DFT results

## ScPdCu [Cmcm]
DFT (PBEsol) results
lowest optical phonon at the zone centre (negative if imaginary): 77.20 cm⁻¹
electron-phonon coupling constant λ: 0.302
electrons' mean free path at 300 K: 7.462 nm

## Cu3Au-type TiIr3, +2% biaxial strain in the (001) plane, other dimensions held
HSE06 hybrid DFT results
lowest optical phonon at the zone centre (negative if imaginary): 118.8 cm⁻¹

## Sc2MgO4 [R3m]
r²SCAN-L results
hole mass (harmonic mean over directions): 1.087 m_e

## MoAu3Zn2 [P4/mmm], on the lattice of MoRh3Zn2
LAK results
density of states within about 0.2 eV of the Fermi level: 0.397 states/eV per atom

## Zr2CrN [R-3m]
SevenNet-0 (machine-learned potential) results
elastic constant C44: 20.12 GPa
Poisson's ratio (Hill average): 0.353
longitudinal speed of sound in a polycrystal: 4.843 km/s
transverse speed of sound in a polycrystal: 2.311 km/s
elastic Debye temperature: 305.1 K

## Pd2Ga3 [P-3m1]
HSE03 results
density of states within about 0.2 eV of the Fermi level: 0.258 states/eV per atom

## Zr2Cu4ZnAl [P-3m1]
HSE06 hybrid DFT results
density of states within about 0.2 eV of the Fermi level: 0.300 states/eV per atom

## CaSnS2 [P4/mmm], on the lattice of CaSnSe2
r2SCAN meta-GGA results
lowest optical phonon at the zone centre (negative if imaginary): -125.9 cm⁻¹

## NaLaHf2O6 [R3]
WC results
volume: 13.2 Å³/atom

## Na2PbI4 [Cmmm]
DFT (PBEsol) results
static dielectric constant: 10.1

## NbIr2Cu [P4/mmm]
DFT (PBEsol) results
density of states within about 0.2 eV of the Fermi level: 0.255 states/eV per atom
mean Fermi velocity: 4.987 10⁵ m/s
shear modulus (Hill average): 125.1 GPa
Young's modulus (Hill average): 327.0 GPa
elastic constant C11: 403.5 GPa
elastic constant C12: 205.5 GPa

## FeRh3AlGa [I4/mmm]
HSE06 hybrid DFT results
volume: 13.4 Å³/atom

## SrCl4 [P-1]
HSE06 hybrid DFT results
theoretical band gap: 4.06 eV

## Y3NiIn2Al3 [P-62m]
MACE-MPA-0 (machine-learned potential) results
volume: 21.8 Å³/atom

## Y2CoPtB [P4/mmm], +1.5% biaxial strain in the (110) plane
DFT (PBEsol) results
remark: without LO-TO splitting
highest zone-center phonon frequency: 722 cm-1

## Bi2Se2IBr [Pm]
DFT-LDA results
formation energy: -0.62 eV/atom

## Al3BP2As2 [Pmm2]
r2SCAN meta-GGA results
mean electron effective mass: 0.35 m_e

## AgCuIn2Se2Te2 [C2]
r2SCAN meta-GGA results
mean distance from Se to its 4 nearest neighbours: 2.602 Å

## AcF2I [P-3m1], -0.8% uniaxial strain along [1-100]
r²SCAN+rVV10 results
volume: 23.9 Å³/atom

## Au4Zn2Al [I4/mmm]
MACE-MPA-0 (machine-learned potential) results
bulk modulus: 111 GPa

## β-W, -0.5% uniaxial strain along [110]
GFN1-xTB (tight binding) results
volume: 17.7 Å³/atom
lab value: unstrained W (Pm-3n): volume = 16.42 Å³/atom (diffraction)

## SnS2 [Fd-3m]
r2SCAN meta-GGA results
shear modulus (Hill average): 29.82 GPa
Young's modulus (Hill average): 73.32 GPa
elastic constant C11: 72.15 GPa
elastic constant C12: 31.70 GPa
elastic constant C44: 38.68 GPa

## ZrPdNiSn [F-43m]
mBEEF results
density of states within about 0.2 eV of the Fermi level: 0.481 states/eV per atom
mean Fermi velocity: 4.595 10⁵ m/s

## BNbO4 [F-43m], +1% biaxial strain in the (001) plane
HSE06+BSE results
binding energy of the lowest direct exciton: 2.101 eV
energy of the lowest bright exciton: 4.395 eV
refractive index at 589 nm with excitons: 1.767

## Fe3MgSn2 [P6/mmm]
HSE12s results
theoretical band gap: 0.00 eV

## La2Hf2O7 [C2/m]
RS-DDH results
theoretical smallest direct gap: 6.678 eV

## CuNiGe3O8 [Cm]
SOGGA results
remark: doubtful: the gap is so narrow that the bands may be inverted
hole mass (harmonic mean over directions): 3.761 m_e

## IrIn2 [C2/m], +4.5% biaxial strain in the (001) plane
MACE-MPA-0 (machine-learned potential) results
energy relative to the unstrained cell: 24.02 meV/atom
mean in-plane stress, positive in tension: 3.808 GPa

## ZnGePAs [Cm]
r2SCAN meta-GGA results
density of states within about 0.4 eV of the Fermi level: 0.070 states/eV per atom

## Fr2PdPtH4 [Amm2]
DFT (PBEsol) results
longitudinal speed of sound in a polycrystal: 2.064 km/s
transverse speed of sound in a polycrystal: 1.000 km/s
elastic Debye temperature: 119.0 K

## Si3C2Ge [Imm2]
r2SCAN meta-GGA results
lowest optical phonon at the zone centre (negative if imaginary): 159.1 cm⁻¹

## CrRu2Si [R-3m]
optB86b-vdW results
theoretical band gap: 0.22 eV